{"formula": "TaOSe", "sg": "#31", "xc": "r²SCAN", "density of states within about 0.2 eV of the Fermi level [states/eV per atom]": 0.500}
{"formula": "Hf4N3", "sg": "#139", "case": "ε_[001] = -0.75%, uniaxial", "xc": "PBEsol", "mean transverse strain [%]": 0.172}
{"formula": "MnCoFe3Ni3", "sg": "#115", "xc": "SevenNet-l3i5 (machine-learned potential)", "remark": "not the ground state", "lowest optical phonon at the zone centre (negative if imaginary) [cm⁻¹]": 69.25}
{"formula": "Cs2AgBiBr6", "sg": "P4/mmm", "case": "P4/mmm order with 67% unlike pairs", "xc": "SevenNet-0+D3(BJ) (machine-learned potential)", "volume [Å³/atom]": 36.3}
{"formula": "AlBNP", "sg": "#38", "xc": "LDA", "remark": "doubtful", "density of states within about 0.4 eV of the Fermi level [states/eV per atom]": 0.115}
{"formula": "Fe2Co3Ni3", "sg": "P-4m2", "xc": "PET-OMat-S (machine-learned potential)", "lowest optical phonon at the zone centre (negative if imaginary) [cm⁻¹]": 156.8}
{"formula": "ZrPtP2Br2", "sg": "#6", "xc": "LDA", "remark": "doubtful", "density of states within about 0.2 eV of the Fermi level [states/eV per atom]": 0.471}
{"formula": "Pb2TiSnO6", "sg": "P4/mmm", "xc": "MACE-MPA-0 (machine-learned potential)", "shear modulus (Hill average) [GPa]": 80.81, "Young's modulus (Hill average) [GPa]": 207.7, "elastic constant C11 [GPa]": 274.2, "elastic constant C12 [GPa]": 109.2, "elastic constant C13 [GPa]": 106.2, "elastic constant C33 [GPa]": 259.2}
{"formula": "B2NP", "sg": "#38", "case": "under 1 GPa", "xc": "optB88-vdW", "remark": "doubtful", "hole mass (harmonic mean over directions) [m_e]": 0.502}
{"formula": "CuPt", "sg": "#123", "case": "under 6 GPa", "xc": "MEAM (force field)", "volume [Å³/atom]": 13.1}
{"formula": "LaPd2Ga3", "sg": "#191", "xc": "r²SCAN", "volume [Å³/atom]": 18.3, "experiment": "volume 18.29 Å³/atom (diffraction)"}
{"formula": "lithium bromide", "sg": "#139", "case": "constrained to the LiCl lattice", "xc": "r2SCAN+rVV10", "calculated band gap [eV]": 5.57, "experiment": "unstrained LiBr (NaCl structure, Fm-3m): band gap 7.6 eV"}
{"formula": "Ga4AlP4As", "sg": "Imm2", "xc": "PBEsol", "longest distance from Al to its first shell of neighbours [Å]": 2.428}
{"formula": "TiW", "sg": "#65", "xc": "LDA", "density of states within about 0.2 eV of the Fermi level [states/eV per atom]": 1.299, "mean Fermi velocity [10⁵ m/s]": 4.340}
{"formula": "MgZn2S2Se", "sg": "#156", "xc": "PBEsol", "energy of formation [eV/atom]": -0.95}
{"formula": "ScGaAl2N4", "sg": "Pm", "case": "+0.75% uniaxial strain along [010]", "xc": "PBEsol", "remark": "without LO-TO splitting", "top optical phonon [cm-1]": 737}